How well do first-principles methods describe Cs2Cu3ZrF12 (R-3m)?

Lattice constant c: calculated: DFT-PBE 21.21 Å | lab: 20.46 Å (295 K); 20.447 Å (292 K, diffraction)
Lattice constant a: calculated: DFT-PBE 7.239 Å | lab: 7.156 Å (292 K, diffraction); 7.166 Å (295 K)
Volume: calculated: r2SCAN+U 16.8 Å³/atom; DFT (r2SCAN) 16.81 Å³/atom; PET-OMat-S (machine-learned potential) 17.69 Å³/atom; DFT-PBE 17.83 Å³/atom; hybrid DFT (HSE06) 17.4 Å³/atom | lab: 16.79 Å³/atom (292 K, diffraction)